At the r2SCAN level, Cs2Zn2BiP in P-6m2, no. 187 shows a density ρ of 5.173 g/cm^3, a mean nearest-neighbor separation of 2.985 Å, a lattice constant a of 4.449 Å, a cell length c of 11.92 Å and an average Bi-site bond length (3 nearest neighbors) of 2.568 Å.

According to SCAN, Ir4MgZnTi2 in I4/mmm, no. 139 (remark: doubtful: it includes the strain energy of another functional's geometry) has an E_form of -0.83 eV per atom.

At the HSE06 level, LaZn3O4 in Pm-3n, no. 223 shows a D(E) averaged from about 0.4 eV below to about 0.4 eV above EF of 0.151 states/eV per atom, a G_VRH of 46.18 GPa, an E_Hill of 124.8 GPa, a C11 of 266.0 GPa, a C12 of 76.05 GPa and a C44 of 27.20 GPa.

According to LDA, Ti7W6O30 in P3, no. 143 has a computed electronic band gap of 0.00 eV.

At the PBEsol level, Rb2Se5 in C2/m, no. 12 shows a mh* (harmonic average over directions) of 0.468 m_0, a G_VRH of 10.48 GPa, an E_Hill of 26.44 GPa, a Poisson's ratio (Voigt–Reuss–Hill average) of 0.262 and a longitudinal sound velocity vl (polycrystalline) of 2.687 km/s.

At the rVV10 level, C22H12Se4 in P-1, no. 2 shows a lowest ω_opt(Γ) (< 0 if imaginary) of 18.35 cm⁻¹.

At the MEAM (force field) level, CrCo3 in I4/mmm, no. 139 ((001) biaxial strain, ε = -1%) shows a mean atomic volume of 11.0 Å³/atom.

According to MACE-MPA-0+D3(BJ) (machine-learned potential), Sb2TeO6 in Cmce (remark: without LO-TO splitting) has a top zone-centre optical mode of 745 cm⁻¹.

According to r2SCAN+D3(BJ), C2H6N10S2 in P-1, no. 2 (at p = 6 GPa) has a lowest ω_opt(Γ) (< 0 if imaginary) of 129.7 cm⁻¹.

According to HSE06+D3(BJ), H5PCl2 in Imm2, no. 44 has a conduction-band effective mass of 0.48 m_0.

At the r2SCAN0 level, Ba2YInAg2S2Se4 in C2/m (-0.75% uniaxial strain along [100]) shows a computed electronic band gap of 2.29 eV.

At the HSE06+D3 level, WS2 in P-6m2, no. 187 ((0001) biaxial strain, ε = -0.75%) shows a computed electronic band gap of 1.81 eV. In the lab, WS2 (P-6m2) shows an optical gap of 2.02 eV (film, 1 layer, photoluminescence band centre).

According to r2SCAN, Pt5Ni3 in I-4m2, no. 119 (remark: doubtful) has an E_form of -0.09 eV per atom.

At the SCAN level, GaB4Sb3P2 in R3m, no. 160 (remark: doubtful: it includes the strain energy of another functional's geometry) shows an E_form of 0.20 eV per atom.

According to SevenNet-l3i5 (machine-learned potential), Ca2Pt in Fm-3m, no. 225 has an incompressibility of 42 GPa.

At the r2SCAN level, a 2D sheet of Sb4SSeTe4 (+2% uniaxial strain along the shortest lattice vector, other dimensions fixed) shows a mh* (harmonic average over directions) of 0.305 m_0, a strain energy of 2.384 meV/atom and a uniaxial stress as force per unit width (positive for tension) of 1.253 N/m.

According to PBEsol, Zr3GeO8 in I-42m (at 3 GPa) has a conduction-band effective mass of 1.21 m_0.

At the r2SCAN+D3(BJ) level, Hf3ZrSe3Te5 in P3m1 (at 2 GPa) shows a D(E) averaged from about 0.4 eV below to about 0.4 eV above EF of 0.205 states/eV per atom.

At the r2SCAN level, MoCo3Si4 in R3 shows a D(E) averaged from about 0.2 eV below to about 0.2 eV above EF of 0.698 states/eV per atom.

At the GW (G₀W₀@PBE) level, La2AlGaO6 in R-3, no. 148 shows a computed smallest direct gap of 6.560 eV and a median optical excitation energy of 11.30 eV.

According to HSEsol, CoPtFe6 in P-6m2 (remark: not the ground state) has a computed electronic band gap of 0.00 eV.

At the MACE-MPA-0 (machine-learned potential) level, Ni5Ge2Si3 in P2/m shows a mean atomic volume of 12.4 Å³/atom.

According to HSE06@PBE, TlInB2O6 in R-3, no. 148 has a computed electronic band gap of 3.19 eV.

According to PET-OMat-S (machine-learned potential), MgSc2Co in P4/mmm, no. 123 has an incompressibility of 62 GPa.

At the PBEsol level, CsBrF6 in R-3m (+3% uniaxial strain along [0001]) (remark: doubtful) shows a conduction-band effective mass of 2.69 m_0.

According to HSE06, Sc6Zn7 in R-3m, no. 166 has a D(E) averaged from about 0.4 eV below to about 0.4 eV above EF of 0.736 states/eV per atom.

According to TASK, MgPb3S3Se in R3m, no. 160 ((0001) biaxial strain, ε = +3%) has a computed smallest direct gap of 1.754 eV.

At the PBEsol level, IrCuAl in Imma (on the lattice of CoCuAl) shows a D(E) averaged from about 0.2 eV below to about 0.2 eV above EF of 0.678 states/eV per atom.

According to TPSS, L12 VPd3 (+3% [001] uniaxial strain) has a mean atomic volume of 14.6 Å³/atom. Experimentally, unstrained VPd3 (I4/mmm) has a volume of 14.34 Å³/atom (diffraction).

According to OFR2, YCo2P2 in P4/nmm, no. 129 (in the YRh2P2 lattice) has a net spin moment of 0.16 μB/atom.

At the r2SCAN level, Al3Cu7 in Cm, no. 8 shows a D(E) averaged from about 0.2 eV below to about 0.2 eV above EF of 0.214 states/eV per atom.

At the r2SCAN level, BaZrN2 in P4/nmm, no. 129 shows a mh* (harmonic average over directions) of 0.541 m_0.